With PBEsol, we obtain for KAgCl2 (potassium dichloroargentate) [P-3m1] an elastic stiffness constant C13 of 25.07 GPa, an elastic stiffness constant C33 of 59.50 GPa, an elastic stiffness constant C44 of 6.88 GPa, a Voigt-Reuss-Hill Poisson ratio ν_VRH of 0.412, a longitudinal wave velocity of the polycrystalline aggregate of 3.382 km/s and an aggregate shear-wave velocity VS of 1.311 km/s.
Calculations on Li2Zn [P6/mmm] with LDA yield an elastic stiffness constant C13 of 11.84 GPa, an elastic stiffness constant C33 of 114.8 GPa, an elastic stiffness constant C44 of 11.76 GPa, a Voigt-Reuss-Hill Poisson ratio ν_VRH of 0.262, a longitudinal wave velocity of the polycrystalline aggregate of 4.623 km/s and an aggregate shear-wave velocity VS of 2.627 km/s.
Calculations on CrMoN2 [P-3m1] with PBE (remark: doubtful) yield an elastic stiffness constant C13 of 208.4 GPa, an elastic stiffness constant C33 of 778.6 GPa, an elastic stiffness constant C44 of 256.2 GPa, a Voigt-Reuss-Hill Poisson ratio ν_VRH of 0.228, a longitudinal wave velocity of the polycrystalline aggregate of 9.034 km/s and an aggregate shear-wave velocity VS of 5.360 km/s.
Calculations on WSe2 (tungsten diselenide) [P63/mmc] (on the lattice of WS2) with rVV10 yield an elastic stiffness constant C13 of 54.62 GPa, an elastic stiffness constant C33 of 173.2 GPa, an elastic stiffness constant C44 of 44.70 GPa and a Voigt-Reuss-Hill Poisson ratio ν_VRH of 0.251. When WSe2 (2H, P63/mmc) is measured, the C33 is 52.1 GPa (few layers, 300 K, Raman spectroscopy with linear chain analysis) and the C44 is 18.6 GPa (few layers, 300 K, Raman spectroscopy with linear chain analysis).
With LDA, we obtain for Ga2AlPAs2 [P3m1] an elastic stiffness constant C13 of 38.15 GPa, an elastic stiffness constant C33 of 159.7 GPa, an elastic stiffness constant C44 of 41.86 GPa, a Voigt-Reuss-Hill Poisson ratio ν_VRH of 0.249, a theoretical Vickers hardness (Hv, empirical model) of 7.183 GPa and a longitudinal wave velocity of the polycrystalline aggregate of 5.637 km/s.
With PBEsol, we obtain for AlNi [P4/mmm] (on the lattice of AlCu) an elastic stiffness constant C13 of 94.69 GPa, an elastic stiffness constant C33 of 115.1 GPa, an elastic stiffness constant C44 of 87.16 GPa, a maximum local spin moment of 0.000 Bohr magnetons, a Voigt-Reuss-Hill Poisson ratio ν_VRH of 0.288 and a longitudinal wave velocity of the polycrystalline aggregate of 5.718 km/s. Measurements on unstrained AlNi (Pm-3m) find a Poisson's ratio of 0.307.
With PBE, we obtain for beta1-PdZn an elastic stiffness constant C13 of 125.9 GPa, an elastic stiffness constant C33 of 160.9 GPa, an elastic stiffness constant C44 of 76.24 GPa, an isotropically averaged Drude plasma energy of 7.066 eV, a basal-plane Drude plasma energy ħω_p of 6.046 eV and a free-carrier plasma energy in the c direction of 8.756 eV.
With GFN1-xTB (tight binding), we obtain for SnSi5C6 [P3m1] an elastic stiffness constant C13 of 82.41 GPa, an elastic stiffness constant C33 of 425.4 GPa and an elastic stiffness constant C44 of 96.85 GPa.
Calculations on Al2TeSe [R3m] with LDA yield an elastic stiffness constant C13 of 13.02 GPa, an elastic stiffness constant C33 of 38.93 GPa, an elastic stiffness constant C44 of 10.67 GPa and a Voigt-Reuss-Hill Poisson ratio ν_VRH of 0.253.
With r2SCAN, we obtain for Al3PAsSb [P3m1] an elastic stiffness constant C13 of 35.76 GPa, an elastic stiffness constant C33 of 147.3 GPa, an elastic stiffness constant C44 of 36.19 GPa, a Voigt-Reuss-Hill Poisson ratio ν_VRH of 0.255, a theoretical Vickers hardness (Hv, empirical model) of 6.272 GPa and a longitudinal wave velocity of the polycrystalline aggregate of 5.975 km/s.
With PBEsol, we obtain for AlB2-type yttrium diboride an elastic stiffness constant C13 of 88.38 GPa, an elastic stiffness constant C33 of 346.9 GPa, an elastic stiffness constant C44 of 171.8 GPa, a Voigt-Reuss-Hill Poisson ratio ν_VRH of 0.147, a longitudinal wave velocity of the polycrystalline aggregate of 8.630 km/s and an aggregate shear-wave velocity VS of 5.550 km/s.
Calculations on In2SeS [P-3m1] with LDA yield an elastic stiffness constant C13 of 15.38 GPa, an elastic stiffness constant C33 of 40.31 GPa, an elastic stiffness constant C44 of 9.56 GPa and a Voigt-Reuss-Hill Poisson ratio ν_VRH of 0.283.
With PBEsol, we obtain for LiNbO3-type magnesium metasilicate an elastic stiffness constant C13 of 115.3 GPa, an elastic stiffness constant C33 of 380.6 GPa, an elastic stiffness constant C44 of 139.6 GPa, a Voigt-Reuss-Hill Poisson ratio ν_VRH of 0.236, a longitudinal wave velocity of the polycrystalline aggregate of 10.40 km/s and an aggregate shear-wave velocity VS of 6.108 km/s. As measured, MgSiO3 (Pnma) has a longitudinal speed of sound of 11.03 km/s (isotropic average of Brillouin elastic constants). As measured, MgSiO3 (enstatite, Pbca) has a Poisson's ratio of 0.22. As measured, MgSiO3 (perovskite, Pnma) has a transverse speed of sound of 6.58 km/s (298 K).
With PBEsol, we obtain for LuNbO4 (lutetium niobate) [I41/amd] an elastic stiffness constant C13 of 92.17 GPa, an elastic stiffness constant C33 of 280.2 GPa, an elastic stiffness constant C44 of 13.96 GPa, a Voigt-Reuss-Hill Poisson ratio ν_VRH of 0.392, a longitudinal wave velocity of the polycrystalline aggregate of 5.371 km/s and an aggregate shear-wave velocity VS of 2.261 km/s.
With PBEsol, we obtain for K5Cl4I [R-3m] an elastic stiffness constant C13 of 13.10 GPa, an elastic stiffness constant C33 of 24.45 GPa, an elastic stiffness constant C44 of 13.38 GPa, a Voigt-Reuss-Hill Poisson ratio ν_VRH of 0.272, a longitudinal wave velocity of the polycrystalline aggregate of 3.520 km/s and an aggregate shear-wave velocity VS of 1.970 km/s.
With r2SCAN, we obtain for NbTaC2 [P4/mmm] an elastic stiffness constant C13 of 115.8 GPa, an elastic stiffness constant C33 of 759.3 GPa and an elastic stiffness constant C44 of 195.2 GPa.
Calculations on NiCuAl2 [P4/mmm] with PBEsol yield an elastic stiffness constant C13 of 133.1 GPa, an elastic stiffness constant C33 of 195.7 GPa, an elastic stiffness constant C44 of 119.0 GPa, an isotropically averaged Drude plasma energy of 6.941 eV, a basal-plane Drude plasma energy ħω_p of 6.998 eV and a free-carrier plasma energy in the c direction of 6.825 eV.
Calculations on Mg2SnSe3 [P-3m1] with PBE yield an elastic stiffness constant C13 of 37.98 GPa, an elastic stiffness constant C33 of 98.42 GPa, an elastic stiffness constant C44 of 36.57 GPa, a Voigt-Reuss-Hill Poisson ratio ν_VRH of 0.263, a longitudinal wave velocity of the polycrystalline aggregate of 4.533 km/s and an aggregate shear-wave velocity VS of 2.571 km/s.
With PBE, we obtain for Li2TaNbO6 [R-3] an elastic stiffness constant C13 of 96.38 GPa, an elastic stiffness constant C33 of 274.9 GPa, an elastic stiffness constant C44 of 109.9 GPa, a Voigt-Reuss-Hill Poisson ratio ν_VRH of 0.219, a longitudinal wave velocity of the polycrystalline aggregate of 6.814 km/s and an aggregate shear-wave velocity VS of 4.088 km/s.
Calculations on KNaSe [P4/nmm] with PBEsol yield an elastic stiffness constant C13 of 12.57 GPa, an elastic stiffness constant C33 of 37.87 GPa, an elastic stiffness constant C44 of 9.96 GPa, a Voigt-Reuss-Hill Poisson ratio ν_VRH of 0.277, a longitudinal wave velocity of the polycrystalline aggregate of 3.737 km/s and an aggregate shear-wave velocity VS of 2.075 km/s.
Calculations on BaScBO3F2 [P-62c] with PBEsol yield an elastic stiffness constant C13 of 35.27 GPa, an elastic stiffness constant C33 of 96.06 GPa and an elastic stiffness constant C44 of 38.82 GPa.
Calculations on GaAlP2 [P-4m2] with PBEsol yield an elastic stiffness constant C13 of 63.27 GPa, an elastic stiffness constant C33 of 131.3 GPa, an elastic stiffness constant C44 of 62.83 GPa, a Voigt-Reuss-Hill Poisson ratio ν_VRH of 0.260, a theoretical Vickers hardness (Hv, empirical model) of 7.426 GPa and a longitudinal wave velocity of the polycrystalline aggregate of 6.833 km/s.
Calculations on HgZn4S3Se2 [R3m] with PBE yield an elastic stiffness constant C13 of 42.07 GPa, an elastic stiffness constant C33 of 115.6 GPa, an elastic stiffness constant C44 of 14.98 GPa, a Voigt-Reuss-Hill Poisson ratio ν_VRH of 0.354, a longitudinal wave velocity of the polycrystalline aggregate of 4.176 km/s and an aggregate shear-wave velocity VS of 1.985 km/s.
With PBE, we obtain for AuAlS2 [P63/mmc] an elastic stiffness constant C13 of 48.02 GPa, an elastic stiffness constant C33 of 314.0 GPa, an elastic stiffness constant C44 of 14.17 GPa, a Voigt-Reuss-Hill Poisson ratio ν_VRH of 0.323, a longitudinal wave velocity of the polycrystalline aggregate of 4.457 km/s and an aggregate shear-wave velocity VS of 2.278 km/s.
Calculations on CuZnS2 [P3m1] with PBE yield an elastic stiffness constant C13 of 47.18 GPa, an elastic stiffness constant C33 of 123.9 GPa and an elastic stiffness constant C44 of 17.83 GPa.
With PBE+D3(BJ), we obtain for ScBiSe2Te [R3m] an elastic stiffness constant C13 of 21.72 GPa, an elastic stiffness constant C33 of 56.54 GPa, an elastic stiffness constant C44 of 24.73 GPa and a Voigt-Reuss-Hill Poisson ratio ν_VRH of 0.238.
With PBE+D3(BJ), we obtain for Al4TeSeS2 [P3m1] an elastic stiffness constant C13 of 10.58 GPa, an elastic stiffness constant C33 of 37.33 GPa and an elastic stiffness constant C44 of 9.89 GPa.
With r2SCAN, we obtain for InAlSb2 [P3m1] an elastic stiffness constant C13 of 23.92 GPa, an elastic stiffness constant C33 of 104.5 GPa, an elastic stiffness constant C44 of 21.46 GPa, a Voigt-Reuss-Hill Poisson ratio ν_VRH of 0.271, a theoretical Vickers hardness (Hv, empirical model) of 4.012 GPa and a longitudinal wave velocity of the polycrystalline aggregate of 4.131 km/s.
With vdW-DF-cx, we obtain for ZnSiN2 (zinc silicon nitride) [P3m1] an elastic stiffness constant C13 of 81.64 GPa, an elastic stiffness constant C33 of 387.9 GPa, an elastic stiffness constant C44 of 69.75 GPa, a Voigt-Reuss-Hill Poisson ratio ν_VRH of 0.276, a longitudinal wave velocity of the polycrystalline aggregate of 7.914 km/s and an aggregate shear-wave velocity VS of 4.401 km/s.
Calculations on MgCdZn2Te4 [P3m1] with PBE yield an elastic stiffness constant C13 of 22.84 GPa, an elastic stiffness constant C33 of 74.30 GPa, an elastic stiffness constant C44 of 12.87 GPa, a Voigt-Reuss-Hill Poisson ratio ν_VRH of 0.317, a longitudinal wave velocity of the polycrystalline aggregate of 3.434 km/s and an aggregate shear-wave velocity VS of 1.778 km/s.
Calculations on YAlN2 [P4/mmm] with PBEsol yield an elastic stiffness constant C13 of 101.7 GPa, an elastic stiffness constant C33 of 364.5 GPa and an elastic stiffness constant C44 of 147.3 GPa.
With r2SCAN, we obtain for TaTiC2 [P4/mmm] an elastic stiffness constant C13 of 137.6 GPa, an elastic stiffness constant C33 of 641.1 GPa, an elastic stiffness constant C44 of 205.6 GPa, a Voigt-Reuss-Hill Poisson ratio ν_VRH of 0.204, a longitudinal wave velocity of the polycrystalline aggregate of 7.846 km/s and an aggregate shear-wave velocity VS of 4.785 km/s.